DFT results

When Li12Bi3Sb [Pm-3m] is calculated with PBEsol+D3(BJ), the calculated electronic band gap is 0.42 eV. Measurements on Ga0.2In0.8N (alloy, P63mc) find a band gap of 0.98 eV (film, 10 K, photoluminescence). When GaIn4N5 [I-4m2] (on the lattice of ScIn4N5) is calculated with DFT (LDA), the calculated electronic band gap is 0.00 eV. Experiment gives Rb2PtI6 (Fm-3m) an optical gap of 1.33 eV (powder). When Rb2PtI6 [Fm-3m] is calculated with HSE06@PBE, the calculated electronic band gap is 0.97 eV. We ran HSE12s on CaLa2AlO [P4/mmm] and found that its calculated electronic band gap is 0.00 eV. When Hf5BN4 [I4/m] (at 3 GPa) is calculated with DFT-PBEsol, the calculated electronic band gap is 0.00 eV. We ran rVV10 on GeBr2 [P212121] and found that its calculated electronic band gap is 1.62 eV. We ran DFT-PBEsol on RbK2I3 [P-3m1] and found that its calculated electronic band gap is 3.83 eV. When HgPbSe2 [Pmc21] is calculated with B3PW91, the calculated electronic band gap is 1.89 eV. When Mg6InSn [P4/mmm] is calculated with DFT (r2SCAN), the calculated electronic band gap is 0.00 eV. When BaLuCuSe3 [Cmcm] is calculated with DFT (r2SCAN), the calculated electronic band gap is 1.21 eV. When Co2P2SeS [P21] is calculated with PBEsol+U, the calculated electronic band gap is 0.98 eV. When Sb4AlNAs4 [I-4] (+1% uniaxial strain along [110]) is calculated with rSCAN, the calculated electronic band gap is 0.00 eV. We ran hybrid DFT (HSE06) on W2Nb2SSe7 [P3m1] and found that its calculated electronic band gap is 0.00 eV. We ran hybrid DFT (HSE06) on BaPd2Al3 [P6/mmm] and found that its calculated electronic band gap is 0.00 eV. We ran DFT (r2SCAN) on Zn3S2Se [I-4m2] (-1.5% (100) biaxial strain) and found that its calculated electronic band gap is 2.33 eV. We ran HSE06+D3(BJ) on Pt3SSe5 [P3m1] (remark: doubtful: it relaxed to a cell whose proportions differ from the given one's by over 8%) and found that its calculated electronic band gap is 0.00 eV. As measured, unstrained SrTiO3 (perovskite, I4/mcm) has a band gap of 3.22 eV (single crystal, 8 K, photoluminescence). When tetragonal SrTiO3 (uniaxial strain ε = +2% along [100]) is calculated with PBEsol0, the calculated electronic band gap is 3.95 eV. When BaCaGa4O8 [Imm2] (at 15 GPa) is calculated with hybrid DFT (HSE06), the calculated electronic band gap is 5.24 eV. We ran DFT (LDA) on CdIn2Se2Te2 [C2] and found that its calculated electronic band gap is 0.55 eV. When Cs2K2OI2 [I4/mmm] is calculated with Hartree-Fock, the calculated electronic band gap is 9.12 eV. We ran hybrid DFT (HSE06) on YZrInGa [P4mm] and found that its calculated electronic band gap is 0.00 eV. When RbSc2Cl7 [Cmmm] (-3% biaxial strain in the (001) plane) is calculated with vdW-DF3-opt2, the calculated electronic band gap is 2.39 eV. We ran hybrid DFT (HSE06) on Ta2CuCS2 [P3m1] and found that its calculated electronic band gap is 0.00 eV. We ran PBE0 on LiCaP [P-6m2] and found that its calculated electronic band gap is 1.74 eV. When Al5BN6 [P31m] (uniaxial strain ε = +3% along [0001]) is calculated with DFT (LDA), the calculated electronic band gap is 4.48 eV. We ran PBEsol+SOC on TiSeTe [P3m1] and found that its calculated electronic band gap is 0.00 eV. As measured, TeSbI (phase not stated) has an optical gap of 1.25 eV (along c, E parallel to c). When TeSbI [P21/m] is calculated with r²SCAN+D4+SOC, the calculated electronic band gap is 0.85 eV. We ran hybrid DFT (HSE06) on BaMgZn2Ga2 [P-3m1] and found that its calculated electronic band gap is 0.00 eV. When BaLaTe2 [R-3m] is calculated with SOGGA, the calculated electronic band gap is 0.00 eV. We ran hybrid DFT (HSE06) on Sc2AlInO6 [P21/c] and found that its calculated electronic band gap is 6.00 eV. When Hg2PtCu3 [P-3m1] is calculated with r²SCAN+SOC, the calculated electronic band gap is 0.00 eV. When Ta4CN [C2/m] is calculated with hybrid DFT (HSE06), the calculated electronic band gap is 0.00 eV.